Computed values

With r2SCAN+U shifted to the HSE06 gap, we obtain for triclinic Mg2VWO6 [P1] a static index of refraction (electronic only) of 2.35, an ε_inf of 5.53, a n at 589 nm of 2.40, a Δn (long-wavelength limit) of 0.205, an optical anisotropy Δn (589 nm) of 0.505 and an E_onset (direct absorption, α = 1/μm) of 1.29 eV. Calculations on monoclinic Ag2Se2O7 [P21/c] with r2SCAN shifted to the HSE06 gap yield a static index of refraction (electronic only) of 1.99, an ε_inf of 3.97, a n at 589 nm of 2.11, a Δn (long-wavelength limit) of 0.051, an optical anisotropy Δn (589 nm) of 0.077 and an E_onset (direct absorption, α = 1/μm) of 2.65 eV. With r2SCAN shifted to the HSE06 gap, we obtain for orthorhombic KGd2CuS4 [Cmcm] a static index of refraction (electronic only) of 2.39, an ε_inf of 5.71, a n at 589 nm of 2.57, a Δn (long-wavelength limit) of 0.141, an optical anisotropy Δn (589 nm) of 0.181 and an E_onset (direct absorption, α = 1/μm) of 2.28 eV. With r2SCAN+U+rVV10 shifted to the HSE06 gap, we obtain for monoclinic MnF4 (manganese tetrafluoride) [C2/c] a static index of refraction (electronic only) of 1.76, an ε_inf of 3.09, a n at 589 nm of 1.80, a Δn (long-wavelength limit) of 0.100, an optical anisotropy Δn (589 nm) of 0.105 and an Abbe's number of 25. With r2SCAN+rVV10 shifted to the HSE06 gap, we obtain for alpha-Cs2CdI4 [P21/m] a static index of refraction (electronic only) of 1.87, an ε_inf of 3.49, a n at 589 nm of 1.93, a Δn (long-wavelength limit) of 0.014, an optical anisotropy Δn (589 nm) of 0.015 and an Abbe's number of 21. With r2SCAN shifted to the HSE06 gap, we obtain for Li3AgO3 [P42/mnm] a static index of refraction (electronic only) of 2.19, an ε_inf of 4.80, a n at 589 nm of 2.38, a Δn (long-wavelength limit) of 0.656, an optical anisotropy Δn (589 nm) of 0.845 and an Abbe's number of 7.3. With r2SCAN shifted to the HSE06 gap, we obtain for SrLa2HfO6 [R3] a static index of refraction (electronic only) of 1.96, an ε_inf of 3.84, a n at 589 nm of 2.00, a Δn (long-wavelength limit) of 0.041, an optical anisotropy Δn (589 nm) of 0.043 and an Abbe's number of 40. Calculations on CsTlTiCl6 [P312] with r2SCAN+rVV10 shifted to the HSE06 gap yield a static index of refraction (electronic only) of 1.88, an ε_inf of 3.53, a n at 589 nm of 2.02, a Δn (long-wavelength limit) of 0.126, an optical anisotropy Δn (589 nm) of 0.228 and an Abbe's number of 5.4. With r2SCAN+rVV10 shifted to the HSE06 gap, we obtain for (NH3OH)Cl [P21/c] a static index of refraction (electronic only) of 1.65, an ε_inf of 2.72, a n at 589 nm of 1.67, a Δn (long-wavelength limit) of 0.048, an optical anisotropy Δn (589 nm) of 0.049 and an Abbe's number of 56. Calculations on triclinic Ag2TcBr4F2 [P-1] with r2SCAN+rVV10 shifted to the HSE06 gap yield a static index of refraction (electronic only) of 2.22, an ε_inf of 4.92, a n at 589 nm of 2.41, a Δn (long-wavelength limit) of 0.236, an optical anisotropy Δn (589 nm) of 0.403 and an E_onset (direct absorption, α = 1/μm) of 2.46 eV. Calculations on Mg3WO6 [Pa-3] with r2SCAN shifted to the HSE06 gap yield a static index of refraction (electronic only) of 1.88, an ε_inf of 3.55, a n at 589 nm of 1.93, an Abbe's number of 30, an E_onset (direct absorption, α = 1/μm) of 5.24 eV and a theoretical E_onset − Eg of 0.05 eV. With r2SCAN+U shifted to the HSE06 gap, we obtain for orthorhombic Ti2O3F [Pnnm] a static index of refraction (electronic only) of 2.88, an ε_inf of 8.27, a n at 589 nm of 3.21, a Δn (long-wavelength limit) of 0.373, an optical anisotropy Δn (589 nm) of 0.757 and an E_onset (direct absorption, α = 1/μm) of 1.50 eV. With r2SCAN+rVV10 shifted to the HSE06 gap, we obtain for orthorhombic CsGdMnS3 [Cmcm] a static index of refraction (electronic only) of 2.16, an ε_inf of 4.68, a n at 589 nm of 2.27, a Δn (long-wavelength limit) of 0.167, an optical anisotropy Δn (589 nm) of 0.221 and an Abbe's number of 14. Calculations on trigonal KEr(SeO4)2 [P-3] with r2SCAN shifted to the HSE06 gap yield a static index of refraction (electronic only) of 1.63, an ε_inf of 2.67, a n at 589 nm of 1.65, a Δn (long-wavelength limit) of 0.029, an optical anisotropy Δn (589 nm) of 0.030 and an Abbe's number of 55. With r2SCAN shifted to the HSE06 gap, we obtain for tetragonal GeO2 (germania) [I-42d] a static index of refraction (electronic only) of 1.60, an ε_inf of 2.55, a n at 589 nm of 1.61, a Δn (long-wavelength limit) of 0.028, an optical anisotropy Δn (589 nm) of 0.028 and an Abbe's number of 51. As measured, GeO2 (P42/mnm) has an electronic permittivity of 4.4 (along c). As measured, GeO2 (amorphous) has a refractive index of 1.607 (at 589 nm). As measured, GeO2 (hexagonal, P3121) has a size of the birefringence of 0.04. Calculations on tetragonal Ag2FeGeS4 [I-42m] with r2SCAN shifted to the HSE06 gap yield a static index of refraction (electronic only) of 2.55, an ε_inf of 6.53, a n at 589 nm of 2.93, a Δn (long-wavelength limit) of 0.065, an optical anisotropy Δn (589 nm) of 0.195 and an E_onset (direct absorption, α = 1/μm) of 2.17 eV.